Compound & Space group & Theory & Result & lab value \\
\hline
monoclinic AlGa2P2Sb & Cm & PET-OMat-S+D3(BJ) (machine-learned potential) & shear modulus (Hill average) 40.36 GPa; Young's modulus (Hill average) 101.6 GPa; Poisson's ratio (Hill average) 0.259; Vickers hardness (empirical estimate) 6.095 GPa; longitudinal speed of sound in a polycrystal 5.391 km/s; transverse speed of sound in a polycrystal 3.076 km/s & - \\
orthorhombic silicon(IV) sulfide & - & PBE+D3(BJ) & shear modulus (Hill average) 7.79 GPa; Young's modulus (Hill average) 20.32 GPa; Poisson's ratio (Hill average) 0.305 & - \\
tetragonal AlNbRhRu & P4mm & PET-OMat-S (machine-learned potential) & shear modulus (Hill average) 72.31 GPa; Young's modulus (Hill average) 194.2 GPa; elastic constant C11 276.2 GPa; elastic constant C12 152.4 GPa; elastic constant C13 180.8 GPa; elastic constant C33 271.3 GPa & - \\
GaAl2As2Sb & I-4m2 & PET-OMat-S (machine-learned potential) & shear modulus (Hill average) 33.54 GPa; Young's modulus (Hill average) 84.12 GPa; elastic constant C11 108.1 GPa; elastic constant C12 21.48 GPa; elastic constant C13 41.58 GPa; elastic constant C33 87.48 GPa & - \\
tetragonal Al2TiW & P4/mmm & PET-MAD-S 1.6 (machine-learned potential) & shear modulus (Hill average) 68.59 GPa; Young's modulus (Hill average) 178.1 GPa; elastic constant C11 293.2 GPa; elastic constant C12 51.26 GPa; elastic constant C13 108.2 GPa; elastic constant C33 205.4 GPa & - \\
cubic Al4Co3Ru & Im-3m & PET-OMAD-S (machine-learned potential) & shear modulus (Hill average) 120.9 GPa; Young's modulus (Hill average) 298.1 GPa; highest zone-centre vibration of the computed cell 415.3 cm⁻¹; energy of mixing from RuAl and CoAl in the Pm-3m structure -13.82 meV/atom; Poisson's ratio (Hill average) 0.233; longitudinal speed of sound in a polycrystal 7.148 km/s & - \\
alpha-lithium aluminium oxide & R-3m & GGA-PBEsol & shear modulus (Hill average) 107.9 GPa; Young's modulus (Hill average) 260.5 GPa; elastic constant C11 413.2 GPa; elastic constant C12 88.68 GPa; elastic constant C13 31.10 GPa & - \\
orthorhombic In3PSb2 & Imm2 & LDA & shear modulus (Hill average) 25.63 GPa; Young's modulus (Hill average) 66.32 GPa; Poisson's ratio (Hill average) 0.294; Vickers hardness (empirical estimate) 3.870 GPa; longitudinal speed of sound in a polycrystal 3.928 km/s; transverse speed of sound in a polycrystal 2.123 km/s & - \\
hexagonal HfN4Nb2W & P-6m2 & PET-MAD-S 1.6 (machine-learned potential) & shear modulus (Hill average) 161.6 GPa; Young's modulus (Hill average) 402.9 GPa; elastic constant C11 493.7 GPa; elastic constant C12 198.7 GPa; elastic constant C13 117.5 GPa; elastic constant C33 531.7 GPa & - \\
CoSbS & P213 & GGA-PBEsol & shear modulus (Hill average) 92.90 GPa; Young's modulus (Hill average) 226.9 GPa; elastic constant C11 290.3 GPa; elastic constant C12 58.20 GPa; elastic constant C44 80.02 GPa & - \\
tetragonal C2HfZr & P4/mmm & PET-OMat-S (machine-learned potential) & shear modulus (Hill average) 161.1 GPa; Young's modulus (Hill average) 391.4 GPa; elastic constant C11 437.5 GPa; elastic constant C12 140.7 GPa; elastic constant C13 107.8 GPa; elastic constant C33 471.8 GPa & - \\
CaWO4 & I41/a & PET-OMAD-S (machine-learned potential) & shear modulus (Hill average) 28.32 GPa; Young's modulus (Hill average) 76.15 GPa; elastic constant C11 142.2 GPa; elastic constant C12 69.52 GPa; elastic constant C13 47.09 GPa; elastic constant C33 127.9 GPa & shear modulus = 37.23 GPa (tetragonal, 293 K, Hill average of measured adiabatic single-crystal elastic constants), Young's modulus = 96 GPa, C11 = 146 GPa (tetragonal, single crystal, 298 K), C12 = 61 GPa (scheelite, single crystal, 298 K), C13 = 41 GPa (scheelite, single crystal, 298 K), C33 = 132.4 GPa (1.5 K, ultrasound velocities) \\